Simulation summary

compound & space group & theory & average volume per atom [Å³ per atom] & lab value \\
\hline
CdZn2O3 & Fmmm & LDA & 10.5 & - \\
ZrF4 & P21/c & HSE06 & 12.1 & ZrF4 (P42/m): volume 12.04 Å³/atom (293 K, diffraction) \\
La4Po3Te & Pm-3m & HSE06 & 35.5 & - \\
Ir4Mg2CdSi & Fmm2 & HSE12s & 14.3 & - \\